Calculated properties

* NbCuAg (space group No. 194): BLYP (remark: doubtful: it includes the strain energy of another functional's geometry) formation energy per atom 0.20 eV/atom
* CsNa4CuO2Se (space group No. 123): MACE-MPA-0 (machine-learned potential) formation energy per atom -1.09 eV/atom
* BaPdSiGe2 (space group No. 42): r2SCAN meta-GGA volume per atom 21.1 Å³ per atom
* ordered Al1.5Ga0.5S2Se (space group No. 8), cell parameters taken from Al3InS4Se2: LAK theoretical band gap 2.87 eV
* LaYPd2 (space group Pm): PET-OMat-S (machine-learned potential) volume per atom 24.2 Å³ per atom
* Ga3Al2BAs6 (space group No. 156), biaxially strained by -0.8% in the (0001) plane: MS2 theoretical band gap 0.48 eV
* ordered In0.75Ga0.25Se0.75S0.25 (space group No. 8), uniaxial strain ∥ [001]: +1.5%: HSE06+D3(BJ) theoretical band gap 1.24 eV
* Mo8CuAg (space group P-1): EAM (force field) volume per atom 15.7 Å³ per atom
* CsK2OCl (space group No. 127): SevenNet-l3i5 (machine-learned potential) volume per atom 31.7 Å³ per atom
* Rh3Zn (space group No. 47): HSE06 hybrid DFT theoretical band gap 0.00 eV
* Al8NP7 (space group P-4m2), at 1.5 GPa: DFT-LDA theoretical band gap 0.77 eV
* ecandrewsite (ZnTiO3), +2.4% biaxial (0001) strain at constant perpendicular cell length: SG4 ε_s 32.7 [measured: unstrained ZnTiO3 (ilmenite, R-3): static permittivity = 21 (ceramic, microwave, about 10 GHz)]
* Co2RhAl (space group No. 123): PET-OMat-S (machine-learned potential) formation energy per atom -0.29 eV/atom
* full-Heusler TiRu2Sn: DFT (PBEsol) formation energy per atom -0.59 eV/atom
* Ag2SiSe3 (space group No. 44): SevenNet-l3i5 (machine-learned potential) K_0 47 GPa
* Sc2InGaO6 (space group P-3m1), -3% uniaxial strain along [0001]: r2SCAN meta-GGA theoretical smallest valence-to-conduction band gap at the same k-point 2.673 eV
* CuBS2 (space group No. 122): MS-PBEl volume per atom 14.1 Å³ per atom
* CaLaPdZn (space group No. 216): DFT-LDA volume per atom 22.3 Å³ per atom
* L10 MnPd (space group No. 123): LAK theoretical band gap 0.00 eV
* ScIrGa2 (space group No. 63), P = 3 GPa: r2SCAN meta-GGA maximum distance from Ir to its first-shell neighbors 2.932 Å, volume change -2.222 %
* beta-Ge3N4 (space group P63/m), +3.6% shear strain between [1-100] and [11-20]: DFT (PBEsol) lowest Γ-point phonon frequency excluding acoustic modes (imaginary reported as negative) 104.6 cm-1, ⟨ε_∞⟩ 5.199, long-wavelength refractive index n_∞ averaged over polarisation directions 2.280 [measured: unstrained Ge3N4 (Fd-3m): refractive index = 2.4 (Brillouin scattering combined with laser ultrasonics)]
* wurtzite MgSe (space group P63mc): r²SCAN+D3(BJ)-ATM lowest Γ-point phonon frequency excluding acoustic modes (imaginary reported as negative) 59.27 cm-1, ⟨ε_∞⟩ 4.239, long-wavelength refractive index n_∞ averaged over polarisation directions 2.059, birefringence (n_e − n_o) 0.024 [measured: MgSe (phase not stated): refractive index = 2.42 (at 589 nm); MgSe (rock-salt, Fm-3m): electronic permittivity = 5.95]
* NbPt (space group No. 38), +1% [001] uniaxial strain, lateral dimensions fixed: DFT (PBEsol) (remark: without LO-TO splitting) highest-frequency Γ mode without LO–TO splitting 217 cm-1
* Ca2CuO3 (space group No. 71), +1.5% [001] uniaxial strain, lateral dimensions fixed: r2SCAN meta-GGA near-Fermi-level density of states (DOS, window half-width ≈ 0.2 eV) 0.119 states/eV per atom, elastic strain energy 2.272 meV atom⁻¹, uniaxial stress (tension positive) 3.850 GPa